DFT results

Re2MoS4SeTe (Cm) by LDA (remark: doubtful: it includes the strain energy of another functional's geometry) => energy of mixing from Mo3S4SeTe and Re3S4SeTe in the Cm structure -27.07 meV/atom
ordered Cs0.25Rb0.75HSe (P1) by DD-RSH-CAM => calculated band gap 5.2 eV
FeRh2In (P4/mmm), -3% uniaxial strain along [100] by HSE06 => volume 15 Å³/atom
GaNbO4 (C2/m) by LDA => formation energy -2.7 eV/atom
InGaAl2N3As (Cm) by r²SCAN => density 5.195 g/cm³, mean distance to the nearest neighbour 2.018 Å, lattice constant a 6.855 Å, lattice constant b 7.039 Å, lattice constant c 5.755 Å, β of the conventional cell 125.1 °
WS2 (P63mc) by rVV10 => lowest optical phonon at the zone centre (negative if imaginary) 26.21 cm⁻¹
LuKO2 (R-3m) by N12 => calculated smallest direct gap 1.167 eV
Pb2CuAuO4 (P4/mmm) by PBEsol => calculated band gap 0.0 eV
ordered LiIn0.5Ga0.5Se2 (I-4), under 8 GPa pressure by PBEsol => lowest optical phonon at the zone centre (negative if imaginary) 35.05 cm⁻¹, mean electronic relative permittivity 6.368, long-wavelength refractive index (mean over directions) 2.523, birefringence (extraordinary less ordinary index) 0.041
GeS2 (P3121), +1.5% biaxial strain in the (0001) plane by HSE06 => calculated band gap 3.0 eV; vs lab value: unstrained GeS2 (amorphous): optical gap 3.07 eV
MoNiGa (P-62m), on the lattice of TaNiGa by PBEsol => density of states within about 0.2 eV of the Fermi level 1.254 states/eV per atom
Sc4Zr2ZnGaC2 (I4/mmm) by PBEsol => volume 18 Å³/atom
Ti6RuAlC4 (P-6m2) by r²SCAN => formation energy -0.9 eV/atom
Zn3Se2Te (Pmm2) by PET-OMat-S (machine-learned potential) => volume 26 Å³/atom
CdAl2S4 (P-42m) by PBEsol => volume 22 Å³/atom; vs lab value: CdAl2S4 (I-4): volume 22.82 Å³/atom (diffraction)
Ca3Al2O6 (I4/mmm) by rigid-ion Morse (force field) => volume 11 Å³/atom; vs lab value: Ca3Al2O6 (Pm-3m): volume 13.43 Å³/atom (diffraction)